KCaAs [P4/nmm] by DFT-HSE06 -> formation energy -0.95 eV/atom
orthorhombic TaRuIrCu [No. 47] by DFT-PBEsol -> formation energy -0.28 eV/atom
monoclinic ordered Hf0.25Zr0.75Se0.25Te1.75 [No. 6] by DFT-r2SCAN (remark: doubtful: it includes the strain energy of another functional's geometry) -> formation energy -1.11 eV/atom
cubic V2MoFe [No. 225] by DFT-HSE06 -> formation energy 0.14 eV/atom
tetragonal NiCuIn4 [No. 97] by DFT-HSE06 (remark: doubtful: it includes the strain energy of another functional's geometry) -> formation energy -0.11 eV/atom
tetragonal KCs4CuO2Se [No. 123] by DFT-HSE06 -> formation energy -1.07 eV/atom
monoclinic Cd3SbBr3 [No. 6] by DFT-PBEsol -> formation energy -0.59 eV/atom
rhombohedral GeSbTe3 [No. 148] by HSE06+D3(BJ) -> formation energy -0.09 eV/atom
cubic LaPt4Ag [No. 216] by DFT-HSE06 (remark: doubtful: it includes the strain energy of another functional's geometry) -> formation energy -0.85 eV/atom
pyrite-type germania by LAK -> formation energy -1.67 eV/atom [measured: GeO2 (P3121): formation enthalpy = -550 kJ/mol (298 K, thermochemical tables)]
cubic TiPtCuAl [No. 216] by BLYP -> formation energy -0.75 eV/atom
tetragonal HfRuRh2B [No. 123] by revTPSS -> formation energy -0.68 eV/atom
monoclinic Cd2MgHg2ZnS6 [No. 8] by WC -> formation energy -0.66 eV/atom
rhombohedral ordered Hg0.25Cd0.75S0.75Te0.25 [No. 160] by r²SCAN+SOC (remark: doubtful: it includes the strain energy of another functional's geometry) -> formation energy -0.62 eV/atom
CoSn2I6 [C2/m] by r²SCAN+rVV10 -> formation energy -0.67 eV/atom
monoclinic Li3Ag2AuF6 [No. 12] by r²SCAN+D3(BJ)-ATM -> formation energy -2.12 eV/atom